compound, space group, system, theory, remark, result, expt.
rhombohedral CsYIn2Br6, R3, -, HSE06, -, calculated largest gap near EF 3.876 eV; calculated energy gap between occupied and unoccupied states 3.876 eV, -
trigonal In5Ga2AlN8, P3m1, -, HSE06, -, calculated largest gap near EF 1.285 eV; calculated energy gap between occupied and unoccupied states 1.285 eV, -
wolframite-type NiMoO4, P2/c, -, HSEsol, not the ground state, calculated largest gap near EF 2.727 eV; calculated energy gap between occupied and unoccupied states 2.727 eV; maximum site-projected spin moment 1.723 μ_B, "band gap = 1.7 eV (polycrystal, 295 K, optical reflectance edge); NiMoO4 (C2/m): ordered moment = 1.45 μB (for Ni, 1.5 K, neutron powder diffraction)"
orthorhombic BaCaZnSe3, Cmcm, "Ca-site Na, sublattice concentration 1/6", SOGGA, -, calculated largest gap near EF 1.820 eV; calculated energy gap between occupied and unoccupied states 0.000 eV, -